SnNbS2Se2 [P3m1] / r²SCAN+rVV10 (remark: doubtful: it includes the strain energy of another functional's geometry) / ΔH_f -0.62 eV atom⁻¹
chalcopyrite CdGeAs2 [I-42d], +1.5% biaxial strain in the (001) plane, other dimensions held / MACE-MPA-0 (machine-learned potential) (remark: without LO-TO splitting) / highest-frequency Γ mode without LO–TO splitting 219 cm⁻¹ [experiment: unstrained CdGeAs2 (I-42d): highest zone-centre phonon 273.7 cm⁻¹ (room-temperature micro-Raman)]
RuPtNi4Si6 [I-42m] / GGA-PBEsol / N(E) within ~0.4 eV of E_F 0.488 states/eV per atom
hexagonal MnSrO3 [P6_3/mmc] / GGA-PBE (remark: not the ground state) / lattice parameter a 5.505 angstrom / c lattice constant 9.187 angstrom / calculated density 5.250 g/cm³ / nearest-neighbor distance averaged over all atoms 2.076 angstrom / minimum first-shell distance around O 1.900 angstrom / longest O bond length in the first coordination shell 1.917 angstrom [experiment: a = 5.468, c = 9.105 Å (hexagonal, powder, XRD)]
wurtzite AlAs [P63mc], +3% biaxial strain in the (0001) plane, other dimensions held / PBE0 / computed bandgap 2.72 eV [experiment: unstrained AlAs (F-43m): band gap 2.17 eV (300 K, indirect)]
AlInS3 [R32] / GGA-PBEsol / reciprocal of the direction-averaged inverse hole effective mass 0.646 m_e
Pb3Se2Te [C2/c] / GFN1-xTB (tight binding) / cell volume per atom 27.2 A^3/atom
InC [P6_3/mmc] / GGA-PBEsol / lattice parameter a 3.839 angstrom / c lattice constant 5.002 angstrom / calculated density 6.599 g/cm³ / nearest-neighbor distance averaged over all atoms 2.216 angstrom
HfO2, two-dimensional (2D) nanosheet / GGA-PBE / nearest-neighbor distance averaged over all atoms 2.104 angstrom / geometric thickness (center to center of the outermost atoms) 1.928 angstrom / lattice parameter a 3.239 angstrom / avg. NN distance at the O site (3 neighbors) 2.104 angstrom
Ga2Pt4CuRe [R-3m] / WC (remark: doubtful) / largest single-site spin moment (m_max) 0.741 μ_B
ordered Sn0.25Ge0.25Si0.5Se2 [Pmmm] / GGA-PBEsol / N(E) within ~0.4 eV of E_F 0.421 states/eV per atom
SeSi3O8 [C2] / MACE-MPA-0 (machine-learned potential) / cell volume per atom 15.1 A^3/atom
trirutile Ta2MgO6, at 12 GPa / GLLB-SC / conduction-band effective mass 2.13 m_e
Li4Cl3Br [Cmmm], -2% uniaxial strain along [100] / GGA-PBE / wavenumber of the lowest-lying optical phonon at the Brillouin zone centre (negative if imaginary) 86.94 cm⁻¹
ordered WS1.25Se0.75 [Cm], Cm order with 25% unlike pairs / r²SCAN+D3(BJ) / total energy minus that of the Cm configuration in which 50% of pairs are unlike 4.980 meV per atom
CaSi6 [Cmcm] / DFT-LDA / cell volume per atom 17.9 A^3/atom
rhombohedral Al4C3, +2% uniaxial strain along [0001] / PBE+D3(BJ) / computed smallest direct gap 1.965 eV
InGaSSe [P-6m2], -1% biaxial strain in the (0001) plane / PBE+D3(BJ) / strain perpendicular to the (0001) plane 0.620 %
AlV2C MAX phase [P6_3/mmc], -1% biaxial strain in the (0001) plane / r2SCAN meta-GGA / cell volume per atom 11.7 A^3/atom
Bi2AgRbO4 [C2] / GGA-PBE / ΔH_f -1.03 eV atom⁻¹
BiScSb2Te6, two-dimensional (2D) nanosheet, +1.5% biaxial strain in its plane / DFT-LDA / computed smallest direct gap 1.068 eV
Mn2CoLiO6 [C2/m] / PBE+U / largest single-site spin moment (m_max) 3.170 μ_B
Hf3W3C5 [Cm] / r²SCAN+SOC / N(E) within ~0.4 eV of E_F 0.348 states/eV per atom
ordered W0.5Mo0.5Si2 [P2], +2% biaxial strain in the (001) plane, other dimensions held / GGA-PBEsol / nearest-neighbor distance averaged over all atoms 2.599 angstrom / minimum first-shell distance around Si 2.587 angstrom / longest Si bond length in the first coordination shell 2.712 angstrom
AlGa2Sb3 [Imm2] / GGA-PBE / computed smallest direct gap 0.262 eV
tetragonal LaOF / GGA-PBE (remark: without LO-TO splitting) / highest-frequency Γ mode without LO–TO splitting 484 cm⁻¹
NiPdCoFe [Pmm2] / MACE-MPA-0 (machine-learned potential) / cell volume per atom 12.5 A^3/atom
AlGaScLuO6 [Cm] / MACE-MPA-0 (machine-learned potential) / cell volume per atom 11.4 A^3/atom
InGa3C3 [P-6m2] / PW91 (remark: doubtful: it includes the strain energy of another functional's geometry) / ΔH_f 0.68 eV atom⁻¹
FeCoPtNi [Pmmm] / revPBE / magnetic moment 1.39 μ_B/atom [experiment: Fe0.25Co0.25Ni0.25Pt0.25 (alloy, Fm-3m): saturation moment per atom 1.456 μB (50 K, isothermal magnetization curve)]
AlScAs2 [Pnma] / MACE-MPA-0 (machine-learned potential) / bulk modulus 59 GPa
ilmenite SnCdO3 [R-3] / PET-MAD-S 1.6 (machine-learned potential) / cell volume per atom 13.0 A^3/atom